Simulation summary

In4Ir3Rh(100) (#139), slab thickness = 11.4 Å by HSE06 -> N(E) within ~0.2 eV of EF 0.280 states/eV per atom
Al7Ba3Mg2 (#12), Mg-site Cd, on 1 of 6 sublattice sites by r²SCAN -> lattice constant a 10.39 angstrom, cell length b 5.996 angstrom, unit cell dimension c 10.15 angstrom, mean dopant-site bond length (CN = 6) 2.927 angstrom, change in average atomic volume -0.164 %
α-cristobalite BeF2(001) (#92), slab thickness = 5.0 Å by r²SCAN -> electron affinity χ 1.71 eV
AgMgSr6 (#139) by HSE06 -> calculated E_gap 0.00 eV
In5Sr (#216), neutral In interstitial, 24-atom cell, In-rich growth conditions by PET-OMat-S (machine-learned potential) -> defect formation enthalpy ΔHf 0.17 eV
AsC2InV4 (#187) by HISS -> calculated E_gap 0.00 eV
BiIn3Sb2Te9 (Cm), sheet, 1 layer by HSE06+D3(BJ) -> calculated E_gap 0.66 eV
Ba3GeO(001) (#62), slab thickness = 14.9 Å by HSE06 -> calculated E_gap 0.39 eV [observed: bulk Ba3GeO (orthorhombic inverse perovskite, Pnma): band gap = 0.58 eV (ceramic, 300 K, diffuse reflectance)]
24R-CSi, Si-site Li (site 4 of 8), with 3.12% lithium by r²SCAN -> calculated widest band gap in the vicinity of the Fermi level 0.423 eV, calculated electronic gap between occupied and empty levels 0.044 eV [observed: undoped CSi (24-layer polytype, R3m): band gap = 2.73 eV (optical)]
Si4TaW (#12), neutral vacancy on the Ta sublattice, 36-atom supercell by PBEsol -> N(E) within ~0.4 eV of EF 0.296 states/eV per atom
CsKIn2I4 (P2/m), neutral In vacancy (site 1 of 2), 32-atom cell by PBEsol -> total spin magnetic moment of the cell 0.965 μB, largest single-site spin moment (m_max) 0.077 μB
S8Sn2TaZr (#10) by rev-vdW-DF2 -> N(E) within ~0.4 eV of EF 0.251 states/eV per atom
Se8Sn2TiZr (#156), neutral vacancy on the Se sublattice (site 8 of 8), 48-atom supercell by rVV10 (remark: doubtful: the moment doesn't fit the electron count, so bands are partly filled on this k-mesh) -> total spin magnetic moment of the cell 1.111 μB, largest single-site spin moment (m_max) 0.169 μB
AlB2PAs2 (Imm2) by SCAN -> calculated E_gap 0.97 eV
Co2Ge(001) (#129), slab thickness = 11.7 Å by PBEsol+DMFT -> maximum PM-phase persistent d-shell moment 1.046 μB, largest unscreened (instantaneous) d-shell local moment 1.618 μB, quasiparticle mass enhancement 2.243
Cu2Sb2Se5, neutral Se vacancy (next to 2 Cu) in a sheet, 36-atom cell by HSE06 -> work function φ 5.83 eV